DFT results

La3BiSe3 (Pm-3m); HSE06; calculated band gap Eg 0.8 eV
ReRu2B3 (I41md); r2SCAN; E_f -0.3 eV atom⁻¹
K2SrCdSb2 (Pmc21); r2SCAN+rVV10; E_f -0.8 eV atom⁻¹
Li10Tl2S7 (Pmm2); r2SCAN+rVV10; net magnetic moment μ 0.0 Bohr magnetons per atom
NiF3 (R-3); r2SCAN+U; ρ 4.49 g/cm^3; energy relative to competing phases -94 meV/atom
CdPdCl4 (P-421m); r2SCAN with spin-orbit coupling; valence-band-edge spin splitting calculated with r²SCAN 6 meV; Rashba parameter at the VBM (r2SCAN) 0.10 eV Å; fraction of the valence-band-edge spin texture along a single axis (r2SCAN) 50 %; overall proportion of VBM spin polarization along one axis from r2SCAN 50 %; conduction-band-edge spin splitting calculated with r²SCAN 2 meV
BaB2O3F2 (P31m), gap: HSE06, wavelength: 589, thickness: 500; r2SCAN with independent particles and HSE06's gap; independent-particle electronic dielectric constant 2.66
LiClO4·H2O (P1); r2SCAN+rVV10; cell volume per atom 10 Å³/atom
ZrFeH3 (Cmcm); r2SCAN; net magnetic moment μ 0.0 Bohr magnetons per atom
rhombohedral Fe2(SO4)3; r2SCAN; E_f -1.5 eV atom⁻¹ [lab value: formation enthalpy -2583 kJ/mol (298.15 K)]
Cs3CuF5 (P4/mbm); r2SCAN (remark: the magnetic order is undecided); net magnetic moment μ 0.1 Bohr magnetons per atom
CsBiFeI7 (R3m); PBE; net magnetic moment μ 0.0 Bohr magnetons per atom
La2CoNiI (P-6m2); r2SCAN (remark: the magnetic order is undecided); net magnetic moment μ 0.0 Bohr magnetons per atom
(ClO2F)4(Cl2) (P-1); diffusion Monte Carlo on cohesion (with LDA's fixed nodes); DMC atomization energy per atom 1.86 eV atom⁻¹
Sr2Ca2Mn3O9 (Imm2); r2SCAN+U; maximum on-site magnetic moment 4.07 μ_B; saturation magnetisation μ_0M_s 0.00 T; FM stabilisation energy against the most favourable competing order -94 meV per magnetic atom
Pb7Mn2O11 (R3); r2SCAN+U; E_f -1.2 eV atom⁻¹
CuCr2O4 (I41md); r2SCAN; maximum on-site magnetic moment 2.30 μ_B; saturation magnetisation μ_0M_s 0.00 T [lab value: CuCr2O4 (Fddd): ordered moment 2.61 μB (for Cr, 2 K, neutron powder diffraction); CuCr2O4 (phase not stated): saturation moment per atom 0.1 μB (4.2 K, at 7400 Oe, saturation magnetisation)]
Li7N2Br (R-3m); r2SCAN+rVV10; net magnetic moment μ 0.0 Bohr magnetons per atom
Hg2Pd3NbSe6 (P-3m1); r2SCAN; ρ 8.04 g/cm^3; energy relative to competing phases 82 meV/atom; energy of cohesion 3.35 eV atom⁻¹; N(EF) 0.41 per eV per atom
MoTeS (P21/m); r2SCAN+D4; net magnetic moment μ 0.0 Bohr magnetons per atom
Tl2SnTe2 (Cm); LDA; cell volume per atom 30 Å³/atom
K2Mn4GeTe3 (Amm2); HSE06; calculated min. direct gap 1.51 eV
Mg2MnRh (Fm-3m); r2SCAN; E_f -0.3 eV atom⁻¹
CrMn (Pm-3m); r2SCAN; E_f 0.0 eV atom⁻¹